Relaxed structures from a DFT study of interstitial Ar in PbSe (Fm-3m)

They can include metastable forms and reference structures, such as a clean host or a free molecule. Learned potentials proposed many of the starting structures, and made any amorphous part.

A periodic cell (ArPb27Se27), relaxed in r2SCAN+rVV10:
55
Lattice="9.2109 0 -9.2109 0 9.2109 -9.2109 9.2109 9.2109 0" pbc="T T T"
Pb 12.252 12.248 -18.415
Pb 15.385 15.383 -18.411
Se 12.081 12.075 -15.556
Se 15.552 15.562 -15.548
Se 9.217 9.211 -15.353
Pb 9.219 12.249 -15.382
Pb 18.412 15.38 -15.384
Ar 13.816 13.8 -13.814
Se 9.213 6.155 -12.263
Se 6.153 9.177 -12.27
Pb 9.207 9.208 -12.282
Se 12.26 9.239 -12.26
Pb 15.376 9.213 -12.257
Pb 18.414 12.249 -12.253
Se 9.198 12.261 -12.265
Pb 9.221 15.385 -12.248
Pb 6.351 6.285 -12.073
Pb 12.069 12.133 -12.065
Se 15.559 12.074 -12.081
Se 12.08 15.564 -12.082
Se 9.211 3.063 -9.211
Pb 9.208 6.143 -9.212
Se 6.16 6.155 -9.212
Se 12.261 6.157 -9.218
Se 3.07 9.212 -9.208
Pb 6.14 9.206 -9.216
Se 9.212 9.211 -9.21
Pb 12.283 9.21 -9.209
Se 15.349 9.211 -9.214
Pb 15.379 12.249 -9.22
Se 6.157 12.26 -9.223
Pb 9.211 12.278 -9.208
Se 12.265 12.261 -9.199
Se 9.211 15.348 -9.209
Pb 12.25 15.381 -9.222
Pb 12.077 6.281 -6.35
Pb 6.351 12.126 -6.35
Pb 6.161 0.003 -6.163
Se 9.209 6.156 -6.16
Pb 3.048 9.213 -6.165
Se 6.164 9.236 -6.163
Se 12.271 9.178 -6.153
Se 9.223 12.261 -6.155
Pb 3.118 3.083 -6.096
Se 6.099 3.127 -6.099
Se 3.113 6.087 -6.1
Pb 6.09 6.117 -6.093
Pb 9.214 9.209 -6.139
Pb 3.049 0.001 -3.05
Se 3.113 3.127 -3.114
Pb 6.094 3.083 -3.119
Pb 3.12 6.12 -3.124
Se 6.096 6.085 -3.114
Se 9.209 9.213 -3.073
Pb 9.209 9.206 -0.003

A periodic cell (ArPb27Se27), relaxed in r2SCAN+rVV10 with forces of up to 0.16 eV/Å left:
55
Lattice="9.2109 0 -9.2109 0 9.2109 -9.2109 9.2109 9.2109 0" pbc="T T T"
Se 15.427 15.324 -15.356
Se 9.245 9.313 -15.345
Se 12.375 12.284 -15.347
Pb 10.929 7.468 -13.634
Pb 12.296 12.286 -12.299
Pb 15.351 15.299 -12.272
Pb 9.318 15.371 -12.314
Se 6.182 9.251 -12.232
Se 15.44 12.233 -12.247
Se 9.247 12.269 -12.21
Se 12.432 15.256 -12.191
Se 9.094 5.976 -12.075
Pb 8.955 9.446 -12.071
Se 12.464 9.368 -12.134
Pb 6.119 9.165 -9.251
Pb 15.31 12.257 -9.272
Pb 12.306 15.296 -9.253
Pb 9.242 6.084 -9.194
Pb 12.274 9.154 -9.233
Se 15.414 9.169 -9.163
Pb 18.388 9.194 -9.209
Se 3.141 9.251 -9.209
Se 6.207 12.229 -9.165
Se 12.338 12.238 -9.15
Pb 9.203 12.259 -9.228
Se 9.224 15.315 -9.156
Se 9.268 3.021 -9.139
Se 6.215 6.091 -9.148
Se 9.251 9.204 -9.146
Se 12.324 6.149 -8.921
Pb 3.279 9.44 -6.421
Pb 8.985 15.116 -6.396
Se 3.293 6.028 -6.298
Pb 9.21 3.066 -6.162
Pb 15.365 9.202 -6.187
Pb 6.133 12.262 -6.169
Se 6.233 3.031 -6.102
Pb 3.098 3.065 -6.137
Pb 6.172 6.092 -6.13
Se 9.311 6.161 -6.055
Pb 12.263 6.169 -6.102
Se 6.228 9.211 -6.118
Pb 9.237 9.167 -6.13
Se 12.349 9.216 -6.106
Se 9.278 12.249 -6.093
Pb 12.235 9.13 -3.153
Se 3.111 2.741 -3.057
Pb 0.037 3.038 -3.061
Pb 6.042 3.112 -3.109
Se 6.513 6.144 -3.052
Pb 6.151 9.15 -3.091
Se 9.286 9.19 -3.033
Ar 3.412 5.818 -2.791
Pb 3.045 3.117 -0.132
Pb 6.051 6.107 -0.115

A periodic cell (ArPb27Se27), relaxed in r2SCAN+rVV10 with forces of up to 0.13 eV/Å left:
55
Lattice="9.2109 0 -9.2109 0 9.2109 -9.2109 9.2109 9.2109 0" pbc="T T T"
Se 9.155 9.149 -15.461
Se 12.216 12.225 -15.441
Se 15.289 15.376 -15.408
Pb 6.171 9.269 -15.28
Pb 12.299 15.323 -15.349
Se 9.336 12.135 -12.515
Se 9.143 6.122 -12.362
Se 12.202 9.165 -12.355
Se 15.21 12.191 -12.446
Se 12.248 15.389 -12.365
Pb 6.196 6.082 -12.256
Se 6.104 8.899 -12.334
Pb 9.189 9.194 -12.328
Pb 3.169 9.275 -12.281
Pb 12.289 12.24 -12.334
Pb 18.33 12.315 -12.283
Pb 7.46 13.579 -10.955
Se 9.123 3.053 -9.327
Se 6.086 6.083 -9.304
Pb 9.191 6.088 -9.257
Se 12.205 6.114 -9.274
Se 2.987 9.146 -9.292
Pb 6.127 9.153 -9.262
Se 9.16 9.151 -9.291
Se 15.269 9.175 -9.268
Pb 15.385 12.292 -9.339
Se 9.188 15.411 -9.265
Pb 12.293 9.182 -9.222
Se 12.219 12.221 -9.235
Pb 12.273 15.335 -9.204
Pb 9.22 18.399 -9.232
Se 5.917 12.077 -9.122
Pb 15.138 6.37 -8.983
Pb 9.453 12.039 -9.008
Se 6.112 3.064 -6.521
Pb 9.183 3.029 -6.188
Se 3.015 6.084 -6.223
Pb 6.151 6.091 -6.163
Se 9.169 6.116 -6.248
Se 6.092 9.144 -6.234
Se 12.227 9.149 -6.224
Pb 9.231 9.185 -6.152
Pb 6.119 12.231 -6.158
Se 9.214 12.225 -6.234
Pb 9.249 15.344 -6.174
Pb 3.17 3.049 -6.07
Pb 3.115 9.2 -6.125
Ar 5.809 2.762 -3.436
Se 5.97 6.297 -3.263
Pb 9.446 6.36 -3.29
Se 9.18 9.195 -3.176
Se 2.723 3.076 -3.119
Pb 3.07 6.105 -3.091
Pb 6.131 9.221 -3.115
Pb 3.038 3.025 -0.049

A periodic cell (ArPb64Se64), relaxed in r2SCAN+rVV10:
129
Lattice="-12.2813 0 12.2813 0 12.2813 12.2813 -12.2813 12.2813 0" pbc="T T T"
Pb -0.002 0.001 0.003
Pb -3.067 3.066 0.003
Pb -6.102 6.104 0.006
Pb -9.247 9.245 0.004
Pb -3.067 0.001 3.068
Pb -6.141 3.082 3.087
Se -3.07 3.068 3.07
Pb -0.002 3.067 3.068
Pb -9.205 6.145 3.109
Se -6.147 6.145 3.133
Pb -3.084 6.14 3.085
Pb -12.268 9.209 3.084
Se -9.205 9.203 3.135
Pb -6.146 9.204 3.108
Se -12.28 12.28 3.071
Pb -9.21 12.268 3.087
Pb -6.103 0 6.104
Pb -9.204 3.106 6.146
Se -6.145 3.126 6.147
Pb -3.085 3.082 6.142
Pb -12.242 6.145 6.147
Se -9.236 6.117 6.115
Pb -6.137 6.134 6.138
Se -3.132 6.146 6.148
Pb -0.005 6.105 6.103
Pb -15.347 9.244 6.104
Se -12.216 9.204 6.146
Pb -9.212 9.215 6.139
Se -6.115 9.234 6.116
Pb -3.108 9.204 6.147
Se -9.204 12.222 6.147
Pb -6.145 12.244 6.146
Se -15.324 12.308 6.141
Pb -12.265 12.268 6.141
Se -12.306 15.323 6.141
Pb -9.247 15.348 6.104
Pb -9.247 0 9.248
Pb -12.264 3.083 9.21
Se -9.205 3.126 9.206
Pb -6.145 3.105 9.206
Pb -15.345 6.105 9.249
Se -12.218 6.146 9.204
Pb -9.213 6.135 9.214
Se -6.114 6.117 9.237
Pb -3.109 6.145 9.206
Se -15.332 9.226 9.226
Pb -12.242 9.204 9.205
Se -9.236 9.235 9.236
Pb -6.138 9.215 9.213
Se -3.134 9.203 9.205
Pb -0.004 9.244 9.247
Pb -9.205 12.245 9.206
Se -6.146 12.221 9.205
Se -18.405 12.298 9.227
Pb -15.32 12.311 9.209
Se -12.273 12.274 9.213
Pb -3.086 12.267 9.21
Pb -12.312 15.318 9.209
Se -9.228 15.333 9.228
Pb -6.104 15.347 9.248
Se -15.358 15.355 9.213
Se -12.301 18.404 9.226
Pb -18.22 9.406 9.412
Pb -9.417 18.225 9.416
Se -9.203 6.145 12.219
Pb -6.146 6.145 12.243
Pb -9.204 9.204 12.243
Se -6.146 9.203 12.217
Se -12.281 3.069 12.281
Pb -9.209 3.083 12.265
Se -15.322 6.139 12.31
Pb -12.266 6.14 12.267
Se -18.407 9.226 12.3
Pb -15.32 9.207 12.312
Se -12.276 9.212 12.276
Pb -3.083 9.208 12.268
Se -21.492 12.308 12.308
Pb -18.423 12.311 12.312
Se -15.348 12.283 12.285
Pb -12.282 12.281 12.282
Se -9.213 12.274 12.274
Pb -6.142 12.267 12.265
Se -3.07 12.28 12.281
Pb -15.35 15.35 12.282
Se -12.284 15.347 12.284
Pb -9.209 15.318 12.313
Se -6.141 15.322 12.307
Se -18.419 15.355 12.274
Se -15.358 18.418 12.275
Pb -12.314 18.423 12.314
Se -9.226 18.404 12.301
Se -12.309 21.492 12.309
Se -12.309 6.139 15.323
Pb -9.248 6.105 15.346
Pb -12.311 9.207 15.322
Se -9.225 9.225 15.333
Pb -6.104 9.244 15.347
Se -12.284 12.283 15.348
Pb -9.209 12.31 15.32
Se -6.14 12.307 15.325
Se -21.491 15.322 15.326
Pb -18.423 15.319 15.32
Se -15.348 15.347 15.349
Se -18.406 18.404 15.331
Pb -15.319 18.423 15.319
Se -15.323 21.491 15.323
Se -15.356 9.212 15.357
Se -18.419 12.274 15.359
Pb -15.35 12.282 15.35
Pb -12.282 15.349 15.35
Se -9.212 15.355 15.359
Se -12.275 18.418 15.358
Pb -9.41 9.403 18.222
Se -21.699 18.218 18.213
Pb -18.217 18.225 18.217
Se -18.217 21.692 18.218
Se -12.299 9.225 18.408
Se -15.358 12.274 18.42
Pb -12.311 12.31 18.423
Se -9.226 12.297 18.406
Se -18.404 15.333 18.404
Pb -15.319 15.318 18.424
Se -12.273 15.355 18.42
Se -15.331 18.404 18.407
Ar -19.956 19.952 19.96
Se -12.307 12.307 21.492
Se -15.325 15.322 21.492
Se -18.211 18.216 21.702
Se -21.697 21.692 21.696

A periodic cell (ArPb64Se64), relaxed in r2SCAN+rVV10:
129
Lattice="-12.2813 0 12.2813 0 12.2813 12.2813 -12.2813 12.2813 0" pbc="T T T"
Se -3.063 3.073 2.976
Se -6.149 6.154 3
Pb -3.064 0.014 3.059
Pb -9.2 6.144 3.062
Pb -12.277 9.226 3.072
Se -9.226 9.213 3.064
Pb -6.16 9.216 3.064
Se -12.285 12.281 3.065
Pb -12.272 15.34 3.078
Se -6.114 3.098 5.836
Pb -3.094 3.063 6.097
Pb -12.288 6.146 6.149
Se -9.237 6.143 6.114
Pb -6.159 6.112 6.112
Se -3.063 6.164 6.089
Se -12.288 9.216 6.124
Pb -9.203 9.216 6.148
Se -6.146 9.227 6.114
Se -15.354 12.271 6.118
Pb -12.273 12.295 6.149
Se -9.217 12.283 6.134
Se -12.265 15.359 6.116
Pb -9.164 3.089 6.185
Pb -18.402 12.323 6.184
Pb -9.189 15.347 6.16
Ar -6.419 2.812 8.919
Pb -2.812 6.425 8.97
Se -15.173 15.222 9.033
Se -6.282 6.315 9.066
Se -9.505 3.099 9.236
Pb -9.235 6.114 9.191
Se -12.348 6.157 9.2
Se -15.346 9.159 9.187
Pb -12.286 9.222 9.19
Se -9.237 9.229 9.206
Pb -6.166 9.255 9.184
Se -3.061 9.259 9.167
Se -18.404 12.004 9.228
Pb -21.445 12.324 9.23
Pb -15.375 12.271 9.19
Se -12.276 12.277 9.208
Pb -9.199 12.297 9.208
Se -6.148 12.297 9.202
Pb -12.241 15.348 9.186
Pb -6.165 15.326 9.18
Se -9.215 15.358 9.213
Se -12.254 18.447 9.174
Pb -17.009 16.726 10.628
Se -6.186 15.336 12.172
Pb -12.287 0.015 12.284
Se -12.373 3.074 12.286
Pb -9.251 3.062 12.256
Se -15.363 6.145 12.265
Pb -12.338 6.135 12.264
Se -9.259 6.163 12.288
Se -18.443 9.153 12.285
Pb -15.372 9.163 12.257
Se -12.314 9.199 12.269
Pb -3.064 9.231 12.284
Pb -9.266 9.26 12.268
Se -6.183 9.257 12.289
Se -15.336 12.246 12.291
Pb -12.235 12.238 12.276
Se -21.511 12.269 12.277
Pb -18.439 12.263 12.255
Se -9.209 12.29 12.285
Se -3.077 12.304 12.268
Pb -6.139 12.357 12.274
Se -12.25 15.334 12.288
Pb -3.089 15.34 12.258
Pb -9.146 15.36 12.284
Pb -12.279 18.444 12.291
Se -9.207 18.421 12.264
Pb -6.168 18.417 12.266
Se -15.29 18.503 12.337
Se -12.3 21.498 12.272
Pb -6.383 6.427 12.54
Se -18.6 15.211 12.455
Pb -15.063 15.107 12.563
Pb -15.367 6.133 15.293
Se -12.307 6.142 15.324
Se -15.362 9.198 15.317
Se -9.228 9.219 15.346
Se -12.282 12.277 15.348
Se -6.142 12.291 15.346
Pb -6.112 15.372 15.288
Pb -15.339 18.442 15.348
Se -12.29 18.425 15.34
Se -15.36 21.497 15.33
Pb -9.255 6.138 15.393
Pb -12.275 9.227 15.357
Pb -6.15 9.283 15.409
Pb -15.354 12.237 15.393
Pb -21.482 12.292 15.359
Se -18.423 12.273 15.357
Pb -9.203 12.294 15.374
Pb -18.444 15.342 15.388
Se -15.343 15.332 15.377
Pb -12.207 15.35 15.423
Se -21.514 15.357 15.366
Se -9.21 15.358 15.355
Se -18.457 18.444 15.377
Pb -12.24 6.139 18.377
Se -12.286 9.219 18.403
Pb -9.207 9.232 18.426
Pb -15.364 9.26 18.365
Pb -18.424 12.294 18.43
Se -15.347 12.291 18.419
Pb -12.258 12.296 18.427
Se -9.207 12.295 18.426
Se -18.418 15.357 18.414
Se -12.276 15.36 18.42
Se -21.496 18.432 18.418
Se -15.367 18.422 18.421
Se -18.427 21.502 18.408
Pb -15.355 21.492 18.42
Pb -15.346 15.361 18.482
Pb -18.417 18.417 18.484
Se -15.455 15.34 21.443
Pb -12.222 9.286 21.481
Se -12.284 12.293 21.488
Pb -15.353 12.359 21.488
Pb -12.337 15.376 21.518
Se -18.453 18.324 21.458
Pb -21.428 18.421 21.496
Pb -15.363 18.421 21.461
Pb -18.414 21.439 21.499
Se -21.505 21.503 21.486
Pb -21.492 21.492 24.558

A periodic cell (ArPb27Se27), relaxed in HSE06:
55
Lattice="9.2109 0 -9.2109 0 9.2109 -9.2109 9.2109 9.2109 0" pbc="T T T"
Pb 12.246 12.246 -18.405
Pb 15.387 15.387 -18.403
Se 12.074 12.068 -15.561
Se 15.559 15.57 -15.558
Se 9.216 9.214 -15.357
Pb 12.255 9.22 -15.381
Pb 9.229 12.247 -15.387
Pb 18.405 15.385 -15.387
Ar 13.816 13.8 -13.815
Se 9.217 6.158 -12.26
Se 6.153 9.175 -12.269
Pb 9.209 9.207 -12.278
Se 12.26 9.238 -12.259
Pb 15.38 9.221 -12.253
Se 9.194 12.256 -12.263
Pb 12.256 18.416 -12.258
Pb 18.404 12.247 -12.247
Pb 9.229 15.387 -12.246
Pb 6.364 6.298 -12.059
Se 15.561 12.065 -12.075
Se 12.072 15.571 -12.075
Pb 12.052 12.117 -12.049
Se 9.212 3.058 -9.21
Pb 9.209 6.147 -9.211
Se 6.162 6.158 -9.207
Se 12.259 6.159 -9.22
Se 3.066 9.214 -9.208
Pb 6.144 9.204 -9.214
Se 9.211 9.215 -9.211
Pb 12.279 9.208 -9.21
Se 15.354 9.213 -9.215
Pb 15.386 12.247 -9.229
Se 6.158 12.255 -9.228
Pb 9.212 12.275 -9.21
Se 12.263 12.256 -9.194
Se 9.211 15.351 -9.211
Pb 12.247 15.386 -9.23
Pb 9.21 18.416 -9.212
Pb 12.062 6.298 -6.362
Pb 6.369 12.115 -6.368
Se 9.206 6.158 -6.162
Se 6.164 9.236 -6.163
Se 12.269 9.177 -6.154
Pb 15.375 9.206 -6.168
Se 9.227 12.256 -6.158
Pb 3.129 3.096 -6.084
Se 6.097 3.127 -6.098
Se 3.115 6.086 -6.098
Pb 6.078 6.106 -6.081
Pb 9.213 9.207 -6.144
Se 3.115 3.128 -3.114
Pb 6.084 3.096 -3.13
Pb 3.132 6.109 -3.136
Se 6.094 6.085 -3.115
Se 9.208 9.214 -3.068

A periodic cell (ArPb27Se27), relaxed in DD-RSH-CAM:
55
Lattice="9.2109 0 -9.2109 0 9.2109 -9.2109 9.2109 9.2109 0" pbc="T T T"
Pb 12.248 12.249 -18.412
Pb 15.383 15.383 -18.41
Se 12.082 12.073 -15.554
Se 15.551 15.566 -15.551
Se 9.216 9.214 -15.356
Pb 9.223 12.25 -15.385
Pb 18.411 15.383 -15.384
Ar 13.816 13.798 -13.815
Se 9.221 6.157 -12.262
Se 6.152 9.18 -12.271
Pb 9.21 9.207 -12.279
Se 12.263 9.235 -12.262
Pb 15.376 9.213 -12.257
Se 9.19 12.258 -12.265
Pb 9.222 15.384 -12.25
Pb 18.412 12.251 -12.248
Pb 6.357 6.288 -12.068
Pb 12.059 12.125 -12.059
Se 15.553 12.07 -12.082
Se 12.079 15.566 -12.084
Se 9.212 3.058 -9.21
Pb 9.21 6.146 -9.211
Se 6.16 6.157 -9.202
Se 12.262 6.157 -9.223
Se 3.067 9.215 -9.208
Pb 6.143 9.206 -9.213
Se 9.21 9.215 -9.212
Pb 12.279 9.207 -9.211
Se 15.353 9.213 -9.215
Pb 15.385 12.25 -9.223
Se 6.156 12.257 -9.232
Pb 9.21 12.274 -9.21
Se 12.266 12.258 -9.19
Se 9.211 15.35 -9.211
Pb 12.25 15.384 -9.223
Pb 9.21 18.417 -9.212
Pb 12.069 6.287 -6.356
Pb 6.36 12.123 -6.36
Pb 6.163 0.002 -6.165
Se 9.202 6.156 -6.16
Pb 3.046 9.213 -6.167
Se 6.161 9.233 -6.161
Se 12.272 9.181 -6.152
Se 9.232 12.258 -6.156
Pb 3.122 3.09 -6.089
Se 6.1 3.124 -6.101
Se 3.113 6.089 -6.102
Pb 6.085 6.113 -6.086
Pb 9.212 9.206 -6.144
Se 3.114 3.125 -3.112
Pb 6.09 3.091 -3.122
Pb 3.126 6.115 -3.129
Se 6.097 6.089 -3.112
Se 9.208 9.214 -3.069
Pb 3.047 0.002 -3.048
